crystal & symmetry & system & method & remark & result & observed \\
\hline
Sc2Ge2O7 & No. 227 & biaxially strained by +1.6% in the (111) plane & DFT (PBEsol) & - & mean atomic volume 10.3 Å3/atom & - \\
GaSc2N3 & No. 164 & - & DFT (PBEsol) & - & mean atomic volume 10.6 Å3/atom & - \\
NbN & No. 225 & - & DFT (PBE) & - & average DOS within approximately ±0.2 eV of the Fermi level 0.464 states/eV per atom; Fermi-surface average of v_F 8.360 10⁵ m/s & - \\
BiTb2O2 & No. 139 & biaxially strained by -1.5% in the (100) plane & DFT (PBE) & doubtful & strain energy 3.423 meV/atom & - \\
fluorite-type SrCl2 & No. 225 & - & HSE06@PBE & - & calculated minimum direct energy gap 6.819 eV & band gap = 7.5 eV (Cl K and L2) \\
Pb3Hf2O7 & I4/mmm & - & LAK & - & conduction-band effective mass 0.44 m_0 & - \\
W3VCN3 & No. 156 & - & DFT (PBE) & - & average DOS within approximately ±0.2 eV of the Fermi level 0.451 states/eV per atom & - \\
CaZnAsI & P3m1 & - & PBE+D3(BJ) & - & lowest zone-center optical phonon frequency (negative if imaginary) -28.29 cm^-1 & - \\